r²SCAN run on LaBi3Ni4O12 [P1, triclinic] finished: bulk modulus B = 153 GPa
fully quasi-harmonic phonons in HSE06 (with r2SCAN's k-mesh correction) run on AgAsO3 [R-3, rhombohedral] finished: average linear thermal expansion coefficient at room temperature (HSE06, full QHA) = 11.2 ppm/°C
r2SCAN+rVV10 run on Lu2Se2S [Fddd, orthorhombic] finished: modulus of rigidity (G) = 36 GPa, modulus of elasticity = 88 GPa
r²SCAN run on MgTeO4 [P2_1/c, monoclinic], (011) facet finished: surface formation energy = 1.08 J m⁻²
r²SCAN run on SrZnSn2 [P21/m] finished: modulus of rigidity (G) = 23 GPa, modulus of elasticity = 60 GPa
HSE06 run on α-SrAl2O4 finished: computed band gap Eg = 5.95 eV [measured: optical gap = 6.5 eV (onset of fundamental absorption in VUV spectra)]
r²SCAN run on NaCl-type BaPo finished: bulk modulus B = 28 GPa
r²SCAN run on Sc5Ti3N8 [R-3m] finished: atomic volume = 10.5 Å³/atom
r²SCAN run on Tc2FeB2 [P4/mbm, tetragonal] finished: r²SCAN-calculated μ_0M_s = 0.00 T
r²SCAN run on scheelite-type CaSeO4 finished: modulus of rigidity (G) = 43 GPa, modulus of elasticity = 111 GPa
r²SCAN run on cubic Mg2Si, (331) facet finished: surface formation energy = 0.85 J m⁻²
HSE06 run on Y3InO6 [R-3, rhombohedral] finished: computed min. direct gap = 5.37 eV [measured: Y1.5In0.5O3 (alloy, Ia-3): band gap = 4.7 eV (film, UV-vis transmission)]
the RPA on the rivals' mixture (on r2SCAN's orbitals) run on LiSnF5 [C2/c, monoclinic] finished: RPA energy with respect to decomposition products = 10 meV per atom
r2SCAN+U+rVV10 run on Tutton's salt K2Zn(SO4)2·6H2O finished: modulus of rigidity (G) = 12 GPa, modulus of elasticity = 32 GPa
r²SCAN run on RuIrO4 [Cmmm, orthorhombic] finished: ρ = 9.39 g/cm3, energy relative to the most stable decomposition products = -4 meV per atom, crystal binding energy relative to isolated atoms = 5.21 eV/atom, density of states at the Fermi energy = 0.35 per eV per atom
r2SCAN+U run on VO(SeO3) [P2_1/c, monoclinic] finished: ΔHf = -1.67 eV/atom
r2SCAN+rVV10 run on Ag2CdGeS4 [Pmn21] finished: net magnetic moment μ = 0.00 μB/atom
r²SCAN run on Tm2In3 [Fdd2, orthorhombic] finished: ρ = 9.03 g/cm3, energy relative to the most stable decomposition products = 16 meV per atom, density of states at the Fermi energy = 0.59 per eV per atom
r2SCAN0 run on chalcopyrite MgSiAs2 [I-42d] finished: ΔHf = -0.46 eV/atom
diffusion Monte Carlo on cohesion (with LDA's fixed nodes, against r2SCAN) run on Li2BaSiS4 [I-42m] finished: ΔE_coh (DMC − DFT) = 0.05 eV/atom
r²SCAN run on HgTi3N2 [P6_3/mmc, hexagonal] finished: net magnetic moment μ = 0.00 μB/atom
r2SCAN+DMFT at 600 K with a fixed double counting run on Fe5Ga3Ge2 [P4/mmm, tetragonal], double counting: fixed, bands: r2scan, kelvin: 600 finished: share of the density of states projected onto magnetic ions at the poorer gap edge in dynamical mean-field theory (0 if there is no gap or a wide band sets it) = 0.00 %, mean persistent Fe moment (DMFT) = 1.82 μ_B
r2SCAN+U+rVV10 run on NiP4O11 [P2_1/c, monoclinic] finished: ρ = 2.96 g/cm3, energy relative to the most stable decomposition products = 1 meV per atom
the RPA on formation and cohesion (on r2SCAN's orbitals) run on Zr3Se4 [Cmmm, orthorhombic] finished: cohesive energy in the random-phase approximation = 5.36 eV/atom
HSE06 run on Ho3ScO6 [Ia-3, cubic] (remark: 4f levels left out) finished: computed min. direct gap = 5.39 eV, computed electronic band gap Eg with SOC included = 5.36 eV
r²SCAN run on CoRu7 [P-6m2] finished: maximum magnetic moment on an individual atom = 1.35 μ_B, magnetization = 0.00 T, magnitude of the spin polarisation of the Fermi-level density of states = 0.00 %
r2SCAN+rVV10 run on Li2TeS3 [P21/c], (100) surface finished: ionization energy = 5.64 eV
r2SCAN+U run on CaV3O8 [C2/m, monoclinic] finished: atomic volume = 13.3 Å³/atom
r²SCAN run on Ni5SnAs [P4/mmm, tetragonal] finished: modulus of rigidity (G) = 55 GPa, modulus of elasticity = 150 GPa
r²SCAN run on TbFe4Al8 [I4/mmm, tetragonal] (remark: 4f moments left out) finished: maximum magnetic moment on an individual atom = 2.01 μ_B, magnetization = 0.43 T, magnitude of the spin polarisation of the Fermi-level density of states = 45 %, min(E_non-FM) − EFM = 8 meV per magnetic atom
r²SCAN run on WRu2Zn [Fm-3m, cubic] finished: atomic volume = 14.0 Å³/atom
r2SCAN+rVV10 run on La8CdSn5 [I-4, tetragonal] finished: net magnetic moment μ = 0.00 μB/atom